First-principles data

According to DFT-r2SCAN, InGa3Se6 in #1 has a mass per unit volume of 5.02 g/cm3, an E_compound − E_competing phases of 11 meV atom⁻¹ and a cohesive energy of 3.30 eV/atom. At the r2SCAN+rVV10 level, Mn3GeSeS3 in #160 shows an electron effective mass of 0.44 m₀. At the r2SCAN+rVV10 level, NaIrS2 in #164 shows a heat of formation of -0.86 eV/atom. According to DFT-r2SCAN, MgH2 in #146 has a magnetic moment of 0.00 μ_B/atom. At the G0W0@r2SCAN level, Li2SrGeS4 in #121 shows a minimum direct G0W0 band gap (r2SCAN starting point) of 4.05 eV and a minimum direct gap minus fundamental gap from G0W0 on top of r2SCAN of 0.00 eV. When Li2SrGeS4 (I-42m) is measured, the band gap is 3.75 eV (powder, optical absorption edge). According to DFT-r2SCAN, Na3AgIn2 in #227 has a modulus of elasticity in shear of 13 GPa and a Young's modulus of elasticity of 32 GPa. According to r2SCAN+rVV10, In4Ge3Se5I2 in #156 has a volume of 29.0 Å3/atom. At the perturbation theory for the dielectric response (r2SCAN) level, CaY2Se4 in P2/m shows an optical dielectric constant entering the Fröhlich polaron model of 5.86.